Calculated properties

Calculations on HfSiGe5C7 (Cm) with PBEsol yield an E_f of 0.27 eV atom⁻¹.
Calculations on Zn substituting for Ag in Ag2GeSTe2 (Cm) (1 in 12) with r2SCAN yield a cell parameter a of 7.301 Å, a b-axis lattice constant of 13.14 Å, a cell parameter along the c axis of 6.922 Å, a ⟨dNN⟩ (dopant site, 4-fold coordination) of 2.586 Å and a ΔV/V (per-atom volumes) of -1.241 %.
Calculations on an Au2Ga2Sb(0001) slab (P63/mmc) (12.8 Å film) with HSE06 (remark: doubtful: it includes the strain energy of another functional's geometry) yield a surface energy σ of 0.62 J m⁻².
With r2SCAN, we obtain for In4As3Sb (P1) a cell parameter a of 6.227 Å, a b-axis lattice constant of 7.607 Å and a cell parameter along the c axis of 11.65 Å.
Calculations on MoPO4F (C2/c) with PBEsol yield a density of states within about 0.4 eV of the Fermi energy of 0.313 states/eV per atom and a spin polarisation near the Fermi level of 98.68 %.
With PBEsol+DMFT, we obtain for Fe on the Mn site (Fe_Mn) in LaMnF5 (C2/c) (1 in 4) (remark: not the ground state) a maximum long-time d-shell magnetic moment in the paramagnetic phase of 4.916 μB and a maximum equal-time d-shell moment of 4.924 μB.
Calculations on Ruddlesden–Popper Ca3Mn2O7 (Cmc21) with r2SCAN (remark: not the ground state) yield a cell parameter a of 19.31 Å, a b-axis lattice constant of 5.240 Å and a cell parameter along the c axis of 5.248 Å. Measurements on it find a = 5.242, b = 5.24, c = 19.354 Å (Ruddlesden-Popper n=2, polar orthorhombic A2_1am, ceramic, 207 K, A2_1am setting, powder XRD, on the paper's own axes).
Calculations on Ti2Pt6CuAg3 (Cm) with EAM (force field) (remark: doubtful: it relaxed to a cell whose proportions differ from the given one's by over 8%) yield an atomic volume of 15.2 Å3/atom.